PET-OMat-S (machine-learned potential) run on Ag2CuSn (Pmm2) finished: formation energy per atom = 0.04 eV per atom
r2SCAN+rVV10 run on TiOBr (Pmmn), 2D sheet, 1L nanosheet (remark: doubtful: it includes the strain energy of another functional's geometry) finished: formation energy per atom = -2.46 eV per atom
PBE+D3(BJ) run on ordered MoSe1.5Te0.5 (Pmm2) finished: formation energy per atom = -0.56 eV per atom
DFT (LDA) run on TiCr3Fe4S8 (P-3m1) (remark: not the ground state; doubtful: it includes the strain energy of another functional's geometry) finished: formation energy per atom = -0.55 eV per atom
rev-vdW-DF2 run on ordered SnS0.125Se0.625Te0.25 (Pm) finished: formation energy per atom = -0.43 eV per atom
DFT (r2SCAN) run on Nb3C2 (P4/mbm) finished: formation energy per atom = -0.29 eV per atom
MACE-MPA-0+D3(BJ) (machine-learned potential) run on ordered SrHf0.5Zr0.5O3 (P4/mbm) finished: formation energy per atom = -3.56 eV per atom
PBE+D3(BJ) run on NbOI2 (C2) finished: formation energy per atom = -1.51 eV per atom
AM05 run on LaYTa2O8 (C2) (remark: doubtful: it includes the strain energy of another functional's geometry) finished: formation energy per atom = -3.20 eV per atom
DFT (LDA) run on ordered AgTa0.5Nb0.5O3 (R-3) (remark: doubtful: it includes the strain energy of another functional's geometry) finished: formation energy per atom = -2.27 eV per atom
DFT (PBE) run on NaAgSc2Te4 (P4/mmm) finished: formation energy per atom = -0.82 eV per atom
PBEsol+D3(BJ) run on InAlO3 (Cm) (remark: doubtful: it includes the strain energy of another functional's geometry) finished: formation energy per atom = -2.24 eV per atom
r2SCAN+rVV10 run on FeMoSi2 (P21) (remark: doubtful: it includes the strain energy of another functional's geometry) finished: formation energy per atom = -0.24 eV per atom
PW91 run on MoIr (P-6m2) (remark: doubtful: it includes the strain energy of another functional's geometry) finished: formation energy per atom = -0.20 eV per atom
DFT (PBEsol) run on IrS2 (Pa-3) finished: formation energy per atom = -0.44 eV per atom [experiment: IrS2 (Pnma): formation enthalpy -138 kJ/mol]
PET-MAD-S 1.6 (machine-learned potential) run on D022 NbAl3 (I4/mmm) finished: formation energy per atom = -0.47 eV per atom
PBE+D3(BJ) run on NbS2 (P63/mmc) finished: formation energy per atom = -1.17 eV per atom [experiment: NbS2 (phase not stated): formation enthalpy -356 kJ/mol (298.15 K)]
PET-OMAD-S (machine-learned potential) run on Mo3TeSe5, sheet finished: formation energy per atom = -0.62 eV per atom
rVV10 run on PtMo3Te5Se3 (Pm) finished: formation energy per atom = -0.19 eV per atom
DFT (LDA) run on LaScAs2O8 (I-4m2) (remark: doubtful: it includes the strain energy of another functional's geometry) finished: formation energy per atom = -2.49 eV per atom
SevenNet-l3i5+D3(BJ) (machine-learned potential) run on MnBi2Se2Te2 (R-3m) finished: formation energy per atom = -0.33 eV per atom
PET-OMat-S (machine-learned potential) run on SiGe5C6 (P31m) finished: formation energy per atom = 0.27 eV per atom
PET-OMat-S (machine-learned potential) run on fluorite-type LuH2 finished: formation energy per atom = -0.70 eV per atom [experiment: formation enthalpy -49.5 kcal/mol, or -0.716 eV/atom (from dissociation pressures)]
PBE+D4 run on Ga2TeS, sheet (remark: doubtful: it includes the strain energy of another functional's geometry) finished: formation energy per atom = -0.38 eV per atom
SCAN run on SrCaCrReO6 (F-43m) (remark: doubtful: it includes the strain energy of another functional's geometry) finished: formation energy per atom = -2.60 eV per atom
BLYP run on Pb2Bi2Fe2ZrTiO12 (C2) (remark: not the ground state; doubtful: it includes the strain energy of another functional's geometry) finished: formation energy per atom = -1.84 eV per atom
DFT (PBEsol) run on Cu2ZnSnS4 (I-4) finished: formation energy per atom = -0.50 eV per atom [experiment: formation enthalpy -467.6 kJ/mol]
PET-OMAD-S (machine-learned potential) run on Ta3CP2 (R32) finished: formation energy per atom = -0.63 eV per atom
DFT (PBE) run on Ag2Cu3Al5 (C2/m) finished: formation energy per atom = -0.12 eV per atom
DFT (PBEsol) run on Ir3Co3Al2 (P-6m2) finished: formation energy per atom = -0.22 eV per atom
SevenNet-0 (machine-learned potential) run on TaTiPN (I-4m2) finished: formation energy per atom = -1.00 eV per atom
DFT (r2SCAN) run on ordered Cs0.875K0.125F (Fm-3m) finished: formation energy per atom = -2.87 eV per atom